How well do first-principles methods describe anatase TiO2 (I41/amd)?

### Highest zone-center phonon (calculated without LO-TO splitting)
| source | value | notes |
|---|---|---|
| experiment | 639 cm⁻¹ | anatase, powder, Raman |
| rev-vdW-DF2 | 611 cm⁻¹ | calculated |
| PET-MAD-S 1.6 (machine-learned potential) | 603.3 cm⁻¹ | calculated |
| vdW-DF2 | 594 cm⁻¹ | calculated |
| PBEsol | 621.4 cm⁻¹ | calculated |
| r2SCAN+D4 | 637 cm⁻¹ | calculated |
| PBEsol+D3(BJ) | 628.9 cm⁻¹ | calculated |
| LDA | 640.7 cm⁻¹ | calculated |
| r2SCAN, harmonic | 631 cm⁻¹ | calculated |
| PBE | 601.5 cm⁻¹ | calculated |
| r2SCAN | 631 cm⁻¹ | calculated |
| HSE06 | 639 cm⁻¹ | calculated |
| GFN1-xTB (tight binding) | 536.2 cm⁻¹ | calculated |
| revPBE | 585 cm⁻¹ | calculated |
| PBE0 | 640 cm⁻¹ | calculated |